Simulation summary

* zinc-blende GaSb: GGA-PBEsol elastic tensor component C11 78.46 GPa, elastic tensor component C12 36.15 GPa [lab value: C11 88.39 GPa (298 K, ultrasonic wave velocities), C12 40.3 GPa (at 298 K, from ultrasonic wave velocities)]
* GaAl2AsN4 (space group I-42m, tetragonal): PET-MAD-S 1.6 (machine-learned potential) elastic tensor component C11 220.8 GPa, elastic tensor component C12 119.6 GPa, elastic tensor component C13 117.4 GPa, elastic tensor component C33 221.1 GPa, elastic tensor component C44 -2133 GPa
* face-centered cubic Li: SevenNet-l3i5 (machine-learned potential) elastic tensor component C11 11.35 GPa, elastic tensor component C12 13.07 GPa, elastic tensor component C44 8.19 GPa
* LiNiBC (space group P4/nmm): DFT-LDA (remark: doubtful: the cell is unstable against strain in DFT) elastic tensor component C11 53.20 GPa, elastic tensor component C12 135.1 GPa, elastic tensor component C13 78.41 GPa, elastic tensor component C33 99.74 GPa, elastic tensor component C44 -54.42 GPa